Simulation summary

1. In3VO7 (space group R3m), +2% biaxial strain in the (0001) plane, other dimensions held: DFT (LDA) calculated minimum direct energy gap 2.274 eV
2. Cs4Ge2Cl4IBr3 (space group Amm2): DFT-HSE06 (remark: doubtful: the k-mesh, or the interpolation on it, may be too coarse) optical absorption threshold at 10 per micron 2.586 eV, reflectance R at λ = 589 nm 14.05 %, RI at 589 nm 2.199, k at 589 nm 0.000
3. Ge3Sn6C (space group R3m, no. 160): PET-OMAD-S (machine-learned potential) formation energy 0.34 eV atom⁻¹
4. PbCrF4 (space group C2/m): SevenNet-0 (machine-learned potential) incompressibility 38 GPa
5. SnCo4 (space group R-3m, no. 166): DFT-PBEsol net spin moment 1.24 μ_B/atom
6. VZr4Ge3 (space group I4/mcm, no. 140): PET-OMat-S (machine-learned potential) elastic stiffness c44 31.24 GPa, Poisson's ratio from the Hill-averaged bulk and shear moduli 0.312, longitudinal wave speed cL in a polycrystal 5.255 km s⁻¹, polycrystalline transverse sound velocity 2.745 km s⁻¹, Debye temperature from elastic constants 346.1 K
7. Ga6AlBN4As4 (space group P1), -1.5% biaxial strain in the (001) plane: DFT-r2SCAN longest Al bond length in the first coordination shell 1.851 Å, strain component in the direction normal to (001) 1.015 %
8. Ba2HFBr2 (space group P-4m2, no. 115): MVS calculated Eg 4.61 eV
9. Ta3O8 (space group Pmma, no. 51), +0.75% [010] uniaxial strain: DFT-HSE06 calculated Eg 0.00 eV
10. Fe7Ge (space group I4/mmm, no. 139): TASK net spin moment 2.38 μ_B/atom
11. ordered Mg0.4Zn0.6O (space group Imm2, no. 44), -1.5% biaxial strain parallel to (001): DFT-r2SCAN longest Mg bond length in the first coordination shell 1.960 Å, strain component in the direction normal to (001) 2.218 %
12. Ga4AgNi (space group P4/mmm, no. 123), -2% [001] uniaxial strain: BEEF-vdW density of electronic states g(E) within roughly 0.2 eV on either side of the Fermi level 0.403 states/eV per atom, σ (uniaxial, tension positive) -0.883 GPa
13. ZrMo4 (space group I4/m, no. 87): PBEsol+DMFT long-time d-shell moment in the paramagnet (maximum over sites) 0.000 Bohr magnetons, max. instantaneous d moment 1.759 Bohr magnetons, QP mass enhancement 1.083
14. ZnRuBa2O6 (space group I4/mmm, no. 139), with the lattice vectors of Sr2RuZnO6: DFT-PBEsol net spin moment 0.19 μ_B/atom
15. K3SeO4F (space group I4/mcm, no. 140), +1.5% shear deformation between [100] and [001]: DFT-PBEsol effective mass of electrons 0.66 m_0
16. NbCs3O4 (space group Imm2, no. 44), +1.5% biaxial strain parallel to (001): DFT-HSE06 volume per atom 27.5 A^3/atom
17. Zn3CdGeO6 (space group R3m, no. 160): DFT-PBEsol volume per atom 11.9 A^3/atom
18. LuSbO4 (space group I4_1/amd, no. 141), with the lattice vectors of LuVO4: PET-MAD-S 1.6+D3(BJ) (machine-learned potential) elastic stiffness c44 50.28 GPa, Poisson's ratio from the Hill-averaged bulk and shear moduli 0.383, longitudinal wave speed cL in a polycrystal 6.078 km s⁻¹, polycrystalline transverse sound velocity 2.643 km s⁻¹, Debye temperature from elastic constants 381.6 K
19. tetradymite-type Sb2SeTe2: r²SCAN+D3(BJ) volume per atom 30.8 A^3/atom; vs measured: volume = 30.32 Å³/atom (302 K, diffraction)
20. Rb2SBr4 (space group I4/mmm, no. 139): AM05 effective mass of electrons 0.77 m_0
21. C6H8O4 (space group P1, no. 1), P = 2 GPa: PBEsol+D3(BJ) (remark: doubtful) effective mass of electrons 2.67 m_0
22. Al3Mn4Ta (space group P4/mmm, no. 123): WC density of electronic states g(E) within roughly 0.2 eV on either side of the Fermi level 0.908 states/eV per atom, degree of spin polarisation around EF -65.88 %, maximum site-projected spin moment 2.130 Bohr magnetons
23. TaPdNi2 (space group P4/mmm), on the lattice of TaFeNi2: MS1 net spin moment 0.18 μ_B/atom
24. Pt2Sn3Se10 (space group P-3m1, no. 164), with the lattice vectors of Sn3Pt2S10: BEEF-vdW density of electronic states g(E) within roughly 0.4 eV on either side of the Fermi level 0.136 states/eV per atom
25. Co6Mn5Ge (space group Immm, no. 71): DFT-PBEsol longitudinal wave speed cL in a polycrystal 6.599 km s⁻¹, polycrystalline transverse sound velocity 3.634 km s⁻¹, Debye temperature from elastic constants 539.4 K
26. Al6CoCu4Fe (space group Amm2, no. 38): DFT-PBEsol density of electronic states g(E) within roughly 0.4 eV on either side of the Fermi level 0.425 states/eV per atom
27. HfZrTi6N8 (space group Fmmm), +3% shear strain between [100] and [010]: DFT-r2SCAN mean nearest-neighbor separation 2.126 Å, d_min(Zr–first shell) 2.189 Å, longest Zr bond length in the first coordination shell 2.218 Å
28. SbNiF6 (space group R-3, no. 148), P = 6 GPa: DFT-PBEsol density of electronic states g(E) within roughly 0.2 eV on either side of the Fermi level 0.316 states/eV per atom, degree of spin polarisation around EF -68.47 %, maximum site-projected spin moment 1.500 Bohr magnetons
29. Pd7PbSb2 (space group Fmmm), on the lattice of Pd7PbAs2: r²SCAN+SOC calculated Eg 0.00 eV
30. ZrFe2In5 (space group I4/mmm): PET-OMat-S (machine-learned potential) (remark: without LO-TO splitting) highest phonon wavenumber at q = 0 (without LO–TO splitting) 191 1/cm
31. Sn2Pd2Sr (space group P4/nmm, no. 129): DFT-HSE06 density of electronic states g(E) within roughly 0.2 eV on either side of the Fermi level 0.400 states/eV per atom
32. Pt2Se3 (space group R-3m, no. 166), -2% biaxial strain parallel to (0001): r²SCAN+D3(BJ) strain component in the direction normal to (0001) 3.252 %